First-principles data

## La4Pb2O (I4/mmm), -2.4% uniaxial strain along [100]
DFT (PBEsol) results
calculated E<sub>gap</sub>: 0.00 eV

## C<sub>4</sub>H<sub>6</sub>N<sub>4</sub>O<sub>3</sub>Te<sub>2</sub> (P-1)
HSEsol results
calculated E<sub>gap</sub>: 3.37 eV

## Ga<sub>2</sub>TiTa<sub>5</sub>C<sub>2</sub> (Amm2)
DFT (r2SCAN) results
calculated E<sub>gap</sub>: 0.00 eV

## WTa<sub>3</sub>B<sub>3</sub> (R3m), at 6 gigapascals
DFT (PBEsol) results
calculated E<sub>gap</sub>: 0.00 eV

## ZrPt<sub>2</sub>S<sub>3</sub>Te<sub>3</sub> (P3m1), keeping the Hf<sub>2</sub>ZrS<sub>3</sub>Te<sub>3</sub> lattice
hybrid DFT (HSE06) results
calculated E<sub>gap</sub>: 0.00 eV

## SrKAs (P4/nmm), keeping the KSrSb lattice
DD-RSH-CAM results
calculated E<sub>gap</sub>: 1.25 eV

## BeMgHgSe3 (Cm)
DFT (PBEsol) results
calculated E<sub>gap</sub>: 1.16 eV

## L12 Rh<sub>3</sub>Ti, +3.6% (110) biaxial strain
hybrid DFT (HSE06) results
calculated E<sub>gap</sub>: 0.00 eV
lab value: unstrained Rh3Ti (Pm-3m): band gap 0 eV (a metal, no gap)

## Re<sub>8</sub>V (I4/mmm)
DFT (r2SCAN) results
calculated E<sub>gap</sub>: 0.00 eV

## GaCoSrO<sub>6</sub> (P312), keeping the SrIrGaO<sub>6</sub> lattice
OFR2 results
calculated E<sub>gap</sub>: 0.00 eV

## ordered Al<sub>1.5</sub>Ga<sub>0.5</sub>Se<sub>3</sub> (Cm), -1.5% (001) biaxial strain
hybrid DFT (HSE06) results
calculated E<sub>gap</sub>: 2.81 eV

## C<sub>14</sub>H<sub>4</sub>Se<sub>12</sub> (P-1), keeping the C<sub>14</sub>H<sub>4</sub>S<sub>12</sub> lattice
HSEsol+SOC results
calculated E<sub>gap</sub>: 1.19 eV

## B1 lanthanum nitride
hybrid DFT (HSE06) results
calculated E<sub>gap</sub>: 0.73 eV

## W<sub>3</sub>VS<sub>4</sub>Te<sub>4</sub> (P3m1)
rMS-RPBEl results
calculated E<sub>gap</sub>: 0.00 eV

## HfScCu2Si2 (P21/m), +1.2% biaxial strain in the (100) plane
SG4 results
calculated E<sub>gap</sub>: 0.00 eV

## TaZr<sub>3</sub>C<sub>2</sub> (P-3m1)
HSEsol+SOC results
calculated E<sub>gap</sub>: 0.00 eV

## ordered Sn<sub>0.5</sub>Ge<sub>1.5</sub>C<sub>3</sub> (R3m)
DFT (r2SCAN) results
calculated E<sub>gap</sub>: 0.00 eV

## Pb<sub>4</sub>Si<sub>3</sub> (R3m), keeping the Sn<sub>4</sub>Si<sub>3</sub> lattice
hybrid DFT (HSE06) results
calculated E<sub>gap</sub>: 0.00 eV

## ZnCa (Pnma)
r2SCAN+D4 results
calculated E<sub>gap</sub>: 0.00 eV

## Ga<sub>3</sub>Zn<sub>3</sub>Cd<sub>2</sub> (R32)
hybrid DFT (HSE06) results
calculated E<sub>gap</sub>: 0.00 eV

## zinc aluminate spinel, under biaxial strain of +3.6% in the (111) plane, other dimensions fixed
evGW0@PBEsol results
calculated E<sub>gap</sub>: 5.97 eV

## Kr (P63/mmc)
DD-RSH-CAM results
calculated E<sub>gap</sub>: 12.58 eV
lab value: Kr (solid, Fm-3m): band gap 11.7 eV (from Wannier series limit, n=2 and 3 lines, optical exciton series)

## Cd3Hg4S3Se4 (R3m)
DFT (PBEsol) results
calculated E<sub>gap</sub>: 0.00 eV

## Y2C3 (I-43d), -1% uniaxial strain along [110]
DFT (PBEsol) results
calculated E<sub>gap</sub>: 0.00 eV
lab value: unstrained Y2C3 (I-43d): band gap 0 eV (a metal, no gap)